Calculated properties

PET-OMAD-S (machine-learned potential) predicts that Ba1 Ca1 O6 Ti2 [Amm2, No. 38] ((001) in-plane biaxial strain of +2%, no out-of-plane cell relaxation) has an elastic strain energy of 10.85 meV per atom and a mean in-plane stress (negative in compression) of 6.830 GPa.

DFT-PBEsol predicts that Ni3 Sb2 Sn2 [Cm, No. 8] (+1.5% equibiaxial strain in (001)) has an a of 12.30 Å, a unit cell dimension b of 4.091 Å, a unit-cell edge length c of 5.183 Å, a ρ$_{calc}$ of 8.630 g/cc, an average distance from each atom to its closest neighbor of 2.583 Å and a shortest Ni–neighbor distance in the first coordination shell of 2.526 Å.

DFT (LDA) predicts that Ag1 Cu2 Sb1 [R$\bar{3}$m, No. 166] (under an applied pressure of 4.5 GPa) has a DOS within ~0.2 eV of E$_F$ of 0.322 states/eV per atom.

DFT (LDA) gives orthorhombic LaScO3 [Pnma] (-1.2% biaxial strain in the (001) plane) a calculated energy gap of 3.96 eV. Experiment gives unstrained LaScO3 (Pnma) a band gap of 6.0 eV (onset of optical conductivity).

PBE+D3(BJ) gives Pt1 Se4 Zr1 [P$\bar{3}$m1, No. 164] a softest optical mode frequency at q = 0 (negative if unstable) of 34.19 cm^-1.

PBE+D3(BJ) gives selenium [P3$_1$21, No. 152] a volume of 24.2 Å^3/atom. In the lab, it shows a volume of 26.10 Å³/atom (diffraction).

revPBE gives NiCu [Pm-3m] (remark: doubtful: it includes the strain energy of another functional's geometry) an enthalpy of formation of 0.12 eV/atom.

WC gives zirconium silicate [F$\bar{4}$3m, No. 216] a calculated energy gap of 5.06 eV. When ZrSiO4 (body-centred tetragonal, I41/amd) is measured, the band gap is 6.5 eV (approximate).

DFT-PBEsol predicts that As6 Ga7 Sb1 [R3m, No. 160] has a volume of 23.5 Å^3/atom.

DFT-PBE predicts that In1 N3 Sc2 [Immm, No. 71] (under an applied pressure of 6 GPa) has a distance from Sc to its farthest first-shell neighbor of 2.272 Å and a dilatation ΔV/V of -3.003 %.

DFT-PBEsol gives InAlSb2 [R3m] (+1.5% biaxial strain in the (0001) plane) a hole effective mass m$_h$* harmonically averaged over directions of 0.059 m₀, an elastic strain energy of 4.340 meV per atom and a mean in-plane stress (negative in compression) of 1.432 GPa.

revPBE gives Hf1 O9 Pb3 Ti1 Zr1 [P3m1, No. 156] (+2% equibiaxial strain in (0001)) a hole effective mass m$_h$* harmonically averaged over directions of 1.794 m₀, an elastic strain energy of 9.329 meV per atom and a mean in-plane stress (negative in compression) of 5.050 GPa.